Computed values

| Crystal | Space group | Case | Method | Remark | IP [eV] | experimental value |
|---|---|---|---|---|---|---|
| 2H-CSi (10-10) surface | P63mc, hexagonal | 8.0 Å layer with hydrogen surface passivation | GGA-PBE | - | 4.98 | - |
| InN (110) surface | F-43m, cubic | 8.8-Å-thick slab | r²SCAN | - | 5.32 | - |
| In3SSe2 | - | 2D sheet | GGA-PBE | doubtful | 5.99 | - |
| CdGeI4 | Pm | sheet, 3 layers | HSE06@PBE | - | 6.24 | - |
| Al2As3Ga2Sb (11-20) surface | R3m, rhombohedral | 6.2-Å-thick slab | DFT-LDA | - | 5.17 | - |
| α-quartz O2Si (0001) surface | - | 7.3-Å-thick slab | GGA-PBEsol | - | 8.50 | O2Si (amorphous): ionisation energy 9.4 eV |
| Na3Ag2Cl5 | R-3m | (11-20) surface, 6.1 Å film | GGA-PBE | - | 5.32 | - |
| Br4CdSr | - | 2D sheet | HSE | - | 8.20 | - |
| Cu2O (111) surface | Pn-3m, cubic | 4.9-Å-thick slab | r²SCAN | - | 5.25 | ionisation energy 5.62 eV (cuprite, simple cubic, (111) face, 300 K, photoemission with 6 eV laser light) |
| Cl6Cs2Ge | - | film, in (111) orientation,, ~11 Å thick, outermost Cs replaced by Ag | GGA-PBEsol | - | 7.17 | - |
| ordered W0.5Mo0.5Se2 | Pmmn, orthorhombic | 2D sheet, layer count 1 | DFT-LDA | - | 5.46 | - |
| ferroelectric NNaO2 (010) surface | - | 5.4-Å-thick slab | PBEsol+D3(BJ) | - | 6.36 | - |
| CdMgSSe (11-20) surface | R3m, rhombohedral | 8.3-Å-thick slab | HSE06@PBE | - | 6.67 | - |
| AlCu2InO4 (010) surface | C2/m, monoclinic | 4.5-Å-thick slab | DFT-LDA | - | 4.95 | - |
| MnPtS4 | P2/m, monoclinic | 2D sheet, layer count 1 | r²SCAN | - | 6.33 | - |
| GaSe | - | sheet | GGA-PBE | - | 5.83 | - |